Simulation summary

We ran r2SCAN meta-GGA on GaInScY (P4mm) and found that its intrinsic resistivity at 300 K is 37.7 micro-ohm cm.
We ran r2SCAN meta-GGA on PdRu7 (Im-3m) and found that its mean density of states in a window of roughly ±0.2 eV centred on E_F is 1.905 states/eV per atom.
We ran r2SCAN meta-GGA on InTiZnZr (P4mm) and found that its mass density is 7.134 g/cm3, its mean NN distance is 2.848 angstrom, its lattice parameter along the a axis is 2.996 angstrom, its length of lattice vector c is 8.282 angstrom and its average Zr-site bond length (12 nearest neighbors) is 3.029 angstrom.
When AsMg2P2SbSi2 (P1) is calculated with PBEsol+SOC, the electron band mass is 0.28 m0.
We ran GGA-PBEsol on Ba2O6YZr (C2/m) and found that its bulk modulus B is 123 GPa.
We ran rVV10 on HfSnSe2Te2 (P-3m1) (-3.6% uniaxial strain along [0001]) and found that its mean density of states in a window of roughly ±0.2 eV centred on E_F is 0.207 states/eV per atom, its strain energy per atom is 4.337 meV per atom and its uniaxial stress (tension positive) is -1.265 GPa.
When AuCs2CuO4 (Amm2) is calculated with HSE06 hybrid DFT, the ΔE_f is -0.83 eV/atom.
We ran AM05 on NbAs (niobium monoarsenide) (P4/nmm) and found that its volume is 17.0 A^3/atom. As measured, NbAs (I41md) has a volume of 17.39 Å³/atom (diffraction).